* GdFeB<sub>4</sub> in Pbam, #55: r2SCAN largest site-resolved magnetic moment 6.96 μ_B, saturation magnetisation μ_0M_s 1.09 T, magnitude of the spin polarization at the Fermi level 21 %, lowest energy among non-FM spin configurations, referenced to FM -28 meV per magnetic atom
* Bi<sub>12</sub>AlO<sub>20</sub> in I23, #197: r2SCAN+rVV10 volume per atom 15.3 Å³ per atom
* PbZnVO4(OH) in Pnma: r2SCAN+U, harmonic softest zone-centre optic mode frequency (r²SCAN+U, negative when imaginary) -33 1/cm, ω<sub>max</sub>(Γ) (r2SCAN+U, no LO-TO splitting) 3407 1/cm, minimum phonon frequency over cell-doubling q-points calculated with r2SCAN+U (negative values indicate imaginary modes) 20 1/cm, largest imaginary phonon frequency (r2SCAN+U, reported as negative, 0 if none) -33 1/cm, highest r2SCAN+U phonon frequency 3429 1/cm
* fergusonite yttrium orthotantalate in C2/c, #15: r2SCAN volume per atom 12.3 Å³ per atom [experimental value: YTaO4 (P2/c): volume = 12.22 Å³/atom (diffraction)]
* NaCaMnO<sub>4</sub> in Cmcm, #63: r2SCAN+U with independent particles and r2SCAN+U's gap, where absorption reaches 1 per μm (remark: by direct transitions alone, 0.15 eV above the indirect gap) photon energy at which the absorption coefficient reaches 1 μm⁻¹ 2.33 eV
* Ba<sub>4</sub>Mn<sub>3</sub>O<sub>10</sub> in Cmce, #64: r2SCAN+U K<sub>0</sub> 111 GPa
* Ca5Ge3 in I4/mcm, wavelength: 225, thickness: 10: r2SCAN (remark: only rough, in a semimetal) median-to-maximum ratio of the plasma frequencies along the three principal axes 1
* ordered Mg<sub>0.8</sub>Cd<sub>0.2</sub>S in R3m, #160: Boltzmann equation in the hybrid HSE06 HSE06 BTE fraction of phonon thermal conductivity arising from intermode tunneling at room temperature 0.94 %, κ<sub>L</sub> anisotropy (max/min) at room temperature from the HSE06 phonon BTE 3.55, lattice thermal conductivity along the least conductive direction at room temperature (BTE, HSE06) 5.44 W/mK, average phonon broadening relative to mode frequency at room temperature from the BTE with the HSE06 hybrid functional 0.85 %, orientation-averaged phonon thermal conductivity at room temperature calculated with the HSE06 hybrid functional 14.7 W/mK